With PBE0, we obtain for LiBaCl3 in Pm-3m an electronic band gap at the PBE0 level of 6.28 eV.

With PBE0, we obtain for SnBH3S in P3m1 an electronic band gap at the PBE0 level of 2.75 eV.

Calculations on Ra2SrCl6 in P-6 with PBE0 yield an electronic band gap at the PBE0 level of 6.77 eV.

With PBE0, we obtain for KBiO2 in C2/c an electronic band gap at the PBE0 level of 3.30 eV.

Calculations on SiOS in I2_12_12_1 with PBE0 yield an electronic band gap at the PBE0 level of 5.47 eV.

Calculations on Sr3MgGe2O8 in C2/c with PBE0 yield an electronic band gap at the PBE0 level of 6.39 eV.

With PBE0, we obtain for LaB3N4 in P-62c an electronic band gap at the PBE0 level of 3.39 eV.

Calculations on ScOF (scandium oxyfluoride) in P2_1/m with PBE0 yield an electronic band gap at the PBE0 level of 7.17 eV.

In experiments on Y2O3 (Ia-3), the band gap is 5.6 eV (approximate). With PBE0, we obtain for A-type yttrium oxide an electronic band gap at the PBE0 level of 6.49 eV.

Calculations on Li2CuCoO4 in R-3m with PBE0 yield an electronic band gap at the PBE0 level of 3.05 eV.

As measured, MgGeO3 (Pbca) has an optical gap of 5.68 eV (polycrystal, 295 K, diffuse reflectance). Calculations on clinopyroxene magnesium metagermanate in C2/c with PBE0 yield an electronic band gap at the PBE0 level of 5.33 eV.

Calculations on Y2OS2 in P2_1/c with PBE0 yield an electronic band gap at the PBE0 level of 4.30 eV.

In experiments on BaSiN2 (Cmce), the band gap is 4.1 eV (powder, diffuse reflectance). Calculations on BaSiN2 in C2/c with PBE0 yield an electronic band gap at the PBE0 level of 4.05 eV.